Task: estimate the DFT-r2SCAN result for cubic Rb2KInF6(110) surface (remark: perhaps lowered by a distortion).
Answer: surface energy 0.32 J/m2

Task: estimate the r²SCAN+rVV10 result for Rh3InPbS2 [R-3m].
Answer: V/N 18.2 Å^3/atom

Q: What does DFT-r2SCAN give for CoZnGa2 [#136] (temperature: 300) (remark: without scattering by electrons; metallic, and in good metals electrons carry most of the heat; the lattice part leaves out scattering by electrons, so may be too high)?
A: The r2SCAN-BTE phonon thermal conductivity at 300 K, maximised over all directions is 2.82 W/(m·K), the isotropic average of the lattice thermal conductivity tensor at 300 K without isotopic disorder (phonon Boltzmann equation, r2SCAN meta-GGA) is 2.58 W/(m·K), the a-axis lattice thermal conductivity at 300 K (r2SCAN, phonon BTE) is 2.82 W/(m·K), the κ_lat,b (300 K, BTE, r2SCAN) is 2.82 W/(m·K) and the c-axis lattice thermal conductivity at 300 K from the Boltzmann transport equation with r2SCAN is 2.05 W/(m·K).

Task: estimate the DFT-r2SCAN result for VW3(001) surface [#71].
Answer: surface energy 3.44 J/m2

Q: What does DFT-r2SCAN give for GeNb2O6 [#15]?
A: The electronic contribution to the dielectric constant from r2SCAN is 6.05.

Task: estimate the DFT-r2SCAN result for LiTiPd6(101) surface [#123].
Answer: E_vac − EF 4.39 eV

Task: estimate the G0W0 from r²SCAN result for Al5As3S3 [#8].
Answer: theoretical smallest vertical QP gap minus fundamental QP gap (G₀W₀ without e–h interaction) 0.00 eV

Q: What does DFT-r2SCAN give for SmYCo4(100) surface [#216]?
A: The E_vac − EF is 3.09 eV.

Q: What does Boltzmann equation in r²SCAN+U give for Sr6MnSc(BO3)6 [#2]?
A: The proportion of κ_lat due to intermode phonon tunnelling at 300 K (Boltzmann transport, r²SCAN+U) is 17.45 % and the mean relative phonon linewidth at 300 K (BTE, r2SCAN+U) is 2.33 %.

Q: What does DFT-HSE06 give for AuAsS [#29]?
A: The theoretical Eg^dir is 1.18 eV and the theoretical band gap including spin-orbit coupling is 0.86 eV.

Q: What does DFT-r2SCAN give for Nb2FeCo3 [#194]?
A: The formation energy is -0.07 eV per atom.

Task: estimate the DFT-r2SCAN result for MgZn3O4 [#8].
Answer: theoretical Eg^dir 1.82 eV
As measured, MgZn3O4 (alloy, P63mc) has a band gap of 3.83 eV (film, optical absorption).